DFT results

Formula; Symmetry; experiment; Functional; Remark; Result
Au2Ni2AsP; P4mm; -; AM05; -; DOS near EF (about ±0.2 eV) 0.596 states/eV per atom
tetragonal F1 K1 Rb2 Te1; P4/mmm; -; DFT (LDA); -; conduction-band effective mass 0.24 m0
monoclinic Hg3 I3 N1; Pm; -; DFT-r2SCAN; -; "ρ 7.465 g/cm^3; average distance from each atom to its closest neighbor 2.473 Å; lattice parameter along the a axis 7.272 Å; b-axis lattice constant 4.172 Å; unit-cell parameter c 7.311 Å; angle β between the conventional lattice vectors a and c 92.10 degrees"
hexagonal Be1 Li1 Sb1; P63mc; volume 16.78 Å³/atom (diffraction); DFT-PBEsol; -; volume 16.5 Å³ per atom
tetragonal ordered GaP0.5As0.25Sb0.25; P-4m2; -; DFT-r2SCAN; -; formation energy per atom -0.38 eV per atom
monoclinic Lu2 O5 Zr1; C2/c; -; DFT-HSE06; -; theoretical energy gap 5.93 eV
tetragonal La1 Mg1 Pd2 Zn1; I-4m2; -; DFT-PBEsol; -; "wavenumber of the lowest-lying optical phonon at the Brillouin zone centre (negative if imaginary) 86.27 cm^-1; phonon-limited basal-plane resistivity at 300 K 17.14 micro-ohm cm; ρc (phonon-limited, 300 K) 20.70 micro-ohm cm; λ 0.348; electron MFP at 300 K 8.224 nm"
Ta3Ru4Cu; Pmmm; -; DFT-r2SCAN; without LO-TO splitting; ω_max(Γ) 233 cm^-1
V2MoAl; Ama2; -; HSE12+SOC; -; theoretical energy gap 0.00 eV
trigonal O6 Sn1 Sr1 W1; P312; -; vdW-DF2; -; "stiffness matrix element C33 86.15 GPa; stiffness matrix element C44 36.58 GPa; isotropic Poisson ratio (VRH) 0.299; vL (polycrystal) 4.886 km s⁻¹; polycrystalline transverse sound velocity 2.614 km s⁻¹; elastic-constant Debye temperature TD 348.8 K"
Hf4Ga3Si5; Cm; -; DFT-PBEsol; -; formation energy per atom -0.59 eV per atom
monoclinic H2 K1 N1; Cm; -; DFT-r2SCAN; -; theoretical minimum vertical band gap 2.584 eV